We ran DFT-LDA on the point defect Al(Pb) in rock-salt PbTe [Fm-3m, cubic] (substitution level 1/16) (remark: doubtful) and found that its substitution energy is 0.7 eV. We ran PBE+D3(BJ) on the point defect Se(Sn)^{0} in a sheet of SnSe2 (36 atoms per supercell) and found that its ionization energy is 6.1 eV. We ran DFT-LDA on a freestanding sheet of ordered HfSeTe0.75S0.25 [P3m1, trigonal] (2 ML) (remark: doubtful) and found that its density of states within about 0.2 eV of the Fermi level is 0.153 states/eV per atom. When the (11-20) surface plane of GaAlO3 [R3c, rhombohedral] (thickness t = 9.9 Å) is calculated with GGA-PBE, the surface energy is 1.5 J/m². We ran GGA-PBEsol on manganochromite (Cr2MnO4) (remark: not the ground state) and found that its volume is 11 Å³ per atom. In experiments on it, the volume is 10.72 Å³/atom (diffraction). When Al substituting for Sn (site 1 of 3) in CuSn3O4 [P4mm] (16.7% Al) is calculated with DFT-LDA, the density of states within about 0.4 eV of the Fermi level is 0.128 states/eV per atom. We ran rev-vdW-DF2 on a sheet of NbSSe [R3m] (3 layers) and found that its cleavage energy is 0.5 J/m². We ran PBE0@PBE on the (110) surface plane of HfSiO4 [F-43m, cubic] (thickness t = 11.7 Å) and found that its ionization energy is 7.2 eV. When the (010) surface plane of RuCoNi [P2_1/m, monoclinic] (thickness t = 5.1 Å) is calculated with vdW-DF, the magnetic moment is 0.7 μB per atom. When a neutral Zn vacancy in MgZnO2 [R-3m] (52-atom cell) is calculated with GGA-PBEsol (remark: doubtful: the moment doesn't fit the electron count, so bands are partly filled on this k-mesh), the calculated widest gap near the Fermi level is 2.783 eV and the calculated gap between filled and empty levels is 0.000 eV. In experiments on Mg0.5Zn0.5O (alloy), the band gap is 4.5 eV (film). We ran PET-MAD-S 1.6 (machine-learned potential) on the (11-20) surface plane of ordered PbS0.5Se0.5 [R3m, rhombohedral] (thickness t = 4.2 Å) and found that its surface energy is 0.2 J/m². When HfZrGe2O8 [P2] is calculated with GGA-PBE (remark: doubtful), the hole mass (harmonic mean over directions) is 3.288 m_e. We ran GGA-PBE on PdPtCd4Zn2 [Pmm2] and found that its volume is 18 Å³ per atom. When Sn2SiC [R3m, rhombohedral] is calculated with DFT-LDA, the lattice constant a is 3.836 Å and the lattice constant c is 19.34 Å. When the (11-20) surface plane of CaCuAlSb2 [P3m1, trigonal] (thickness t = 4.4 Å) is calculated with GGA-PBE, the calculated band gap is 1.3 eV. When the (110) surface plane of LaSO [Cmce, orthorhombic] (thickness t = 5.4 Å) is calculated with r²SCAN, the mean distance to the nearest neighbour is 2.152 Å, the distance between the film's outermost nuclei is 4.506 Å and the shortest distance between two atoms is 2.103 Å. We ran AM05 on HfVO4 [I-4m2] (remark: doubtful) and found that its density of states within about 0.4 eV of the Fermi level is 0.443 states/eV per atom and its spin polarisation near the Fermi level is 90.78 %. We ran TPSS on eta-AuSn4 [Ccce] and found that its density of states within about 0.4 eV of the Fermi level is 0.429 states/eV per atom. When the (11-20) surface of w-BN [P63mc] (6.4 Å film) is calculated with GGA-PBEsol, the mean distance to the nearest neighbour is 1.490 Å, the distance between the film's outermost nuclei is 5.013 Å and the shortest distance between two atoms is 1.413 Å. We ran GGA-PBE on the (001) surface plane of W2MoSi6 [Immm, orthorhombic] (thickness t = 4.8 Å) and found that its surface energy is 2.6 J/m². We ran GGA-PBEsol on AuZn [R-3m, rhombohedral] and found that its density of states within about 0.4 eV of the Fermi level is 0.296 states/eV per atom. When a freestanding sheet of Hf2SnS6 [C2/m, monoclinic] (2 ML) is calculated with DFT-LDA, the hole mass (harmonic mean over directions) is 0.343 m_e. We ran DFT-LDA on a freestanding sheet of SnSSe [C2/m, monoclinic] (1L) and found that its electron affinity is 5.5 eV. We ran GGA-PBE on TaTiGeSi3 [C2, monoclinic] (remark: doubtful: the average over energy may be far from the value at the Fermi level itself, and can even change the other way) and found that its density of states within about 0.4 eV of the Fermi level is 0.303 states/eV per atom.